Computed values

According to DFT (r2SCAN), the (11-20) surface of Li2Sr2Ni15 (R-3m) has an E_surf of 1.7 J m⁻².
According to DD-r2SCANH, CsNdS₂ (P6₃/mmc, #194) (remark: 4f levels left out) has an E_g^dir − E_g (DD-r2SCANH) of 0.43 eV.
At the DFT (r2SCAN) level, ZnBeSi2N4 (I-4) shows an energy of the next band above the CBM at the same k-point, relative to the CBM of 0.96 eV, a smallest energy separation to the next band among states near the valence band maximum of 0.13 eV, a lowest hole effective mass in any crystal direction of 1.50 m_0, a hole effective mass in the heaviest direction of 26.25 m_0, an abs(E_v↑ − E_v↓) of 0.00 eV and an energy separation between the highest and second-highest valence bands at the VBM k-point of 0.21 eV.
At the DFT (r2SCAN) level, a Hf₂TcGa₂(301) slab (P4/mbm, #127) shows an E_vac − E_F of 4.2 eV.
According to DFT (r2SCAN), CaMg₂Bi₂ (P3m1, #156) has a computed energy gap of 0.1 eV.
According to the study of adsorption in HSE06+D4 (starting from r2SCAN's structures), a BeHf₆N₄(101̄) slab (C2/m, #12) has an E_ads(O) from HSE06+D4 of -2.712 eV.
According to DFT (r2SCAN), a Cu₂Au₅Al(041) slab (Pbam, #55) has an E_surf of 1.0 J m⁻².
At the r2SCAN+U level, CuMn6(P3O10)(P2O7)2 (P21/m) shows an E_f of -2.4 eV/atom.
At the DFT (r2SCAN) level, Mg₂Ni₄Ga₃ (Cmce, #64) shows a cell volume per atom of 14 Å³/atom.
According to r2SCAN+D4, PtTe (R3̄m, #166) has a crystallographic density D_x of 11.63 g/cm^3, a decomposition energy ΔE_d (compound minus competing phases) of -6 meV/atom and a Fermi-level density of states of 0.44 per eV per atom.
According to band alignment in G0W0 (on r2SCAN's bands), a Sn₄TeSe₃(010) slab (Pmn2₁, #31) has an E_vac − E_VBM at the G0W0 level of 4.60 eV and an EA (G0W0, most stable surface) of 4.20 eV.
According to the study of doping limits (r2SCAN+rVV10, against HSE06's band edges), La₁₂Sn₅Se₂₈ (P1, #1) has an n-type doping limit below the conduction band minimum of 0.11 eV and a p-type dopability limit above the valence band edge of 0.70 eV.
At the r2SCAN+rVV10 level, MgAl₂Po₄ (I4̄, #82) shows a cell volume per atom of 35 Å³/atom.
According to DFT (r2SCAN), TcAl₂ (Fddd, #70) has an E_f of -0.5 eV/atom.
At the DFT (r2SCAN) level, the point defect Fᵢ in Ti₆GaC (R3̄, #148) shows a binding energy of a single interstitial F atom of 3.68 eV, a relaxation volume of one F interstitial of 7.3 Å3 and a change in total cell magnetisation on addition of one fluorine atom of -1.29 μ_B.
According to DFT (r2SCAN), La2Ni4ZnGe3 (P-4m2) has a net spin moment of 0.0 μB per atom.
According to DFT (PBEsol), Heusler Ni₂TiGa has an E_f of -0.6 eV/atom. When it is measured, the formation enthalpy is -170 kJ/mol, or -0.4405 eV/atom (298 K, direct reaction calorimetry).
According to the study of adsorption in HSE06+D4 (starting from r2SCAN+rVV10's structures), an AgF₂(110) slab (Pbcn, #60) has a HSE06-D4 adsorption energy of CO of -0.20 eV.
According to HSE06, as a correction to r2SCAN+U+rVV10, a Ni₂Mn₃O₈(010) slab (C2/m, #12) has an ionization energy (HSE06) of 6.31 eV and an electron affinity χ calculated with HSE06 of 3.44 eV.
At the DD-RSH-CAM with spin-orbit coupling level, CsMgI3 (P63/mmc) shows a computed energy gap of 5.1 eV. As measured, it has a band gap of 4.8 eV (CsNiCl3 type, approximate value).
According to hybrid DFT (HSE06), TlSmS₂ (R3̄m, #166) (remark: 4f levels left out) has a computed minimum direct energy gap of 3.09 eV.
According to DFT (r2SCAN), Sc₄TcGa (P2₁/m, #11) has an elastic shear modulus of 43 GPa and an E of 110 GPa.
At the r2SCAN, against HSE06's band edges level, the point defect Naᵢ in Hf₃ZrO₈ (P1̄, #2) shows a donor ionisation energy (E_C − E_D) of 0.65 eV and a depth of the defect's deepest level from the nearer band edge of 0.65 eV.
At the r2SCAN+rVV10 level, RbC₃O₃ (C2/m, #12) shows an E_f of -1.0 eV/atom.